Computed values

Q: What does GGA-PBEsol give for an ultrathin sheet of MoTe2?
A: The length of lattice vector a is 3.361 Å, the b-axis lattice constant is 6.315 Å, the mean nearest-neighbor separation is 2.711 Å and the vertical distance between the top and bottom atoms is 4.103 Å.

Q: What does GGA-PBE give for HfN4SnZn2 in No. 7 (+0.75% strain applied along the [010] axis)?
A: The length of lattice vector a is 5.482 Å, the b-axis lattice constant is 6.841 Å, the unit cell dimension c is 5.918 Å, the density ρ is 7.243 g/cm3, the mean nearest-neighbor separation is 2.072 Å and the d_min(N–first shell) is 2.060 Å.

Q: What does r²SCAN give for HfO8Ti2Zr in No. 35 (-1% strain applied along the [100] axis)?
A: The length of lattice vector a is 6.607 Å, the b-axis lattice constant is 6.682 Å, the unit cell dimension c is 6.225 Å, the density ρ is 5.963 g/cm3, the mean nearest-neighbor separation is 1.974 Å and the d_min(Zr–first shell) is 2.077 Å.

Task: estimate the GGA-PBEsol result for Cu3O2Se in P-6m2 (at 5 GPa).
Answer: length of lattice vector a 3.413 Å, unit cell dimension c 15.23 Å, density ρ 6.520 g/cm3 and mean nearest-neighbor separation 1.917 Å

Task: estimate the GGA-PBE result for Ge5Si3 in No. 156 (P = 1 GPa).
Answer: length of lattice vector a 3.967 Å, unit cell dimension c 13.03 Å, density ρ 4.184 g/cm3, mean nearest-neighbor separation 2.422 Å, d_min(Ge–first shell) 2.408 Å and distance from germanium to the furthest atom in its first coordination sphere 2.481 Å

Q: What does GGA-PBE give for Co2PdPtSi4 in No. 6 (-2% strain applied along the [010] axis)?
A: The length of lattice vector a is 5.347 Å, the b-axis lattice constant is 3.348 Å, the unit cell dimension c is 5.981 Å, the density ρ is 8.245 g/cm3, the mean nearest-neighbor separation is 2.325 Å and the d_min(Pt–first shell) is 2.435 Å.

Task: estimate the GGA-PBEsol result for L10 GaMn in No. 123.
Answer: length of lattice vector a 2.672 Å, unit cell dimension c 3.577 Å, density ρ 8.103 g/cm3 and mean nearest-neighbor separation 2.602 Å

Q: What does rev-vdW-DF2 give for Pb8S7Se in No. 42?
A: The length of lattice vector a is 8.326 Å, the b-axis lattice constant is 8.620 Å, the unit cell dimension c is 23.49 Å, the density ρ is 7.726 g/cm3 and the mean nearest-neighbor separation is 2.721 Å.

Task: estimate the GGA-PBEsol result for CaLaSn6 in No. 123 (+2% biaxial strain parallel to (110)).
Answer: length of lattice vector a 4.736 Å, unit cell dimension c 9.582 Å, density ρ 6.890 g/cm3, mean nearest-neighbor separation 3.295 Å, d_min(Ca–first shell) 3.295 Å and distance from calcium to the furthest atom in its first coordination sphere 3.401 Å

Q: What does GGA-PBE give for SiO2 in Pna21?
A: The length of lattice vector a is 5.133 Å, the b-axis lattice constant is 7.111 Å, the unit cell dimension c is 5.083 Å, the density ρ is 2.151 g/cm3, the mean nearest-neighbor separation is 1.626 Å and the d_min(Si–first shell) is 1.626 Å.
Experiment gives SiO2 (amorphous, fused quartz fiber) a density of 2.2 g/cm³.

Task: estimate the GGA-PBEsol result for Au6Cs4S5 in No. 157.
Answer: length of lattice vector a 10.21 Å, unit cell dimension c 5.318 Å, density ρ 6.476 g/cm3, mean nearest-neighbor separation 2.620 Å, d_min(Cs–first shell) 3.489 Å and distance from cesium to the furthest atom in its first coordination sphere 4.441 Å
As measured, it has a = 10.243 Å (single crystal, single-crystal X-ray diffraction).

Task: estimate the PBE+U result for AuF6V in No. 132.
Answer: length of lattice vector a 4.923 Å and unit cell dimension c 9.404 Å

Q: What does GGA-PBE give for LaSm in No. 166?
A: The length of lattice vector a is 3.732 Å, the unit cell dimension c is 18.45 Å, the density ρ is 6.477 g/cm3, the mean nearest-neighbor separation is 3.732 Å, the d_min(Sm–first shell) is 3.732 Å and the distance from samarium to the furthest atom in its first coordination sphere is 3.755 Å.

Q: What does r²SCAN+D3(BJ) give for orthorhombic Se2Si in No. 72?
A: The length of lattice vector a is 5.946 Å, the b-axis lattice constant is 9.669 Å, the unit cell dimension c is 5.839 Å, the density ρ is 3.681 g/cm3, the mean nearest-neighbor separation is 2.280 Å and the d_min(Si–first shell) is 2.280 Å.
When it is measured, a = 6.003 Å (quoted from Pearson's Handbook, on the paper's own axes) and the density is 3.65 g/cm³.

Q: What does PBE+D3(BJ) give for PtSSe in No. 12?
A: The length of lattice vector a is 11.39 Å, the b-axis lattice constant is 3.675 Å, the unit cell dimension c is 6.365 Å, the density ρ is 9.158 g/cm3, the mean nearest-neighbor separation is 2.438 Å and the angle β between the conventional lattice vectors a and c is 123.6 °.

Task: estimate the GGA-PBE result for SiV3Zr10 in No. 194.
Answer: length of lattice vector a 8.647 Å and unit cell dimension c 8.932 Å

Q: What does GGA-PBEsol give for Ag9AuIn2 in No. 123?
A: The length of lattice vector a is 4.141 Å, the unit cell dimension c is 12.16 Å, the density ρ is 11.13 g/cm3, the mean nearest-neighbor separation is 2.883 Å, the d_min(Au–first shell) is 2.857 Å and the distance from gold to the furthest atom in its first coordination sphere is 2.928 Å.

Q: What does rev-vdW-DF2 give for Ge4SSe2Te in Pm (+0.5% uniaxial strain along [010])?
A: The length of lattice vector a is 4.429 Å, the b-axis lattice constant is 3.939 Å, the unit cell dimension c is 11.08 Å, the density ρ is 5.225 g/cm3, the mean nearest-neighbor separation is 2.559 Å and the d_min(Se–first shell) is 2.575 Å.

Task: estimate the LDA result for Ba2BiO6Ta in No. 225.
Answer: length of lattice vector a 8.496 Å, density ρ 8.237 g/cm3 and mean nearest-neighbor separation 2.205 Å

Task: estimate the LDA result for Cu2In2SSe3 in No. 5.
Answer: length of lattice vector a 12.67 Å, b-axis lattice constant 5.636 Å, unit cell dimension c 5.644 Å, density ρ 5.756 g/cm3, mean nearest-neighbor separation 2.351 Å and angle β between the conventional lattice vectors a and c 116.4 °

Q: What does GGA-PBEsol give for Sc3AlN4 in Cmmm (-0.8% biaxial strain in the (001) plane)?
A: The length of lattice vector a is 6.125 Å, the b-axis lattice constant is 8.733 Å, the unit cell dimension c is 3.112 Å, the density ρ is 4.347 g/cm3, the mean nearest-neighbor separation is 2.159 Å and the d_min(Sc–first shell) is 2.183 Å.

Q: What does PBE+D3(BJ) give for BiSbTe3 in No. 160 (+1.5% strain applied along the [11-20] axis)?
A: The length of lattice vector a is 4.334 Å, the unit cell dimension c is 29.86 Å, the density ρ is 7.249 g/cm3, the mean nearest-neighbor separation is 3.062 Å, the d_min(Sb–first shell) is 3.011 Å and the distance from antimony to the furthest atom in its first coordination sphere is 3.168 Å.

Task: estimate the r²SCAN result for Si3Sn2 in No. 8 (-2% biaxial strain parallel to (001)).
Answer: length of lattice vector a 13.45 Å, b-axis lattice constant 4.059 Å, unit cell dimension c 10.26 Å, density ρ 4.318 g/cm3, mean nearest-neighbor separation 2.459 Å and d_min(Si–first shell) 2.344 Å

Q: What does GGA-PBEsol give for Nb3VC2N2 in Cm (+1% uniaxial strain along [001])?
A: The length of lattice vector a is 7.493 Å, the b-axis lattice constant is 2.938 Å, the unit cell dimension c is 7.658 Å, the density ρ is 7.554 g/cm3, the mean nearest-neighbor separation is 2.150 Å and the d_min(C–first shell) is 2.146 Å.

Task: estimate the GGA-PBE result for RuNiGe2 in P21 (+1% biaxial strain in the (010) plane).
Answer: length of lattice vector a 4.802 Å, b-axis lattice constant 4.780 Å, unit cell dimension c 4.859 Å, density ρ 9.083 g/cm3, mean nearest-neighbor separation 2.456 Å and d_min(Ru–first shell) 2.470 Å

Q: What does PBE+D3(BJ) give for Sb2OTe2 in P4/nmm?
A: The length of lattice vector a is 4.111 Å, the unit cell dimension c is 15.21 Å, the density ρ is 6.652 g/cm3 and the mean nearest-neighbor separation is 2.648 Å.

Q: What does GGA-PBE give for AlGa5N6 in No. 146?
A: The length of lattice vector a is 5.547 Å, the unit cell dimension c is 15.63 Å, the density ρ is 5.497 g/cm3, the mean nearest-neighbor separation is 1.940 Å, the d_min(Al–first shell) is 1.907 Å and the distance from aluminum to the furthest atom in its first coordination sphere is 1.918 Å.

Task: estimate the GGA-PBE result for CdHgAsCl in P3m1 (at 0.5 GPa).
Answer: length of lattice vector a 4.521 Å, unit cell dimension c 7.043 Å, density ρ 5.639 g/cm3, mean nearest-neighbor separation 2.627 Å, d_min(Hg–first shell) 2.531 Å and distance from mercury to the furthest atom in its first coordination sphere 2.531 Å

Task: estimate the GGA-PBE result for Al3NSb2 in No. 156 (-2.4% biaxial strain parallel to (0001)).
Answer: length of lattice vector a 3.879 Å, unit cell dimension c 10.23 Å, density ρ 4.217 g/cm3, mean nearest-neighbor separation 2.295 Å, d_min(N–first shell) 1.873 Å and distance from nitrogen to the furthest atom in its first coordination sphere 1.873 Å

Q: What does GGA-PBEsol give for AgCoGe2 in No. 31 (P = 4.5 GPa)?
A: The length of lattice vector a is 3.344 Å, the b-axis lattice constant is 5.741 Å, the unit cell dimension c is 6.110 Å, the density ρ is 8.836 g/cm3, the mean nearest-neighbor separation is 2.387 Å and the d_min(Ag–first shell) is 2.430 Å.

Task: estimate the PBE+U result for CoO7Y4 in No. 2.
Answer: length of lattice vector a 6.686 Å, b-axis lattice constant 7.034 Å and unit cell dimension c 7.761 Å

Q: What does GGA-PBE give for GaInPSb in No. 25 (-2.4% biaxial strain parallel to (001))?
A: The length of lattice vector a is 4.153 Å, the b-axis lattice constant is 4.216 Å, the unit cell dimension c is 6.251 Å, the density ρ is 5.117 g/cm3, the mean nearest-neighbor separation is 2.533 Å and the d_min(Sb–first shell) is 2.637 Å.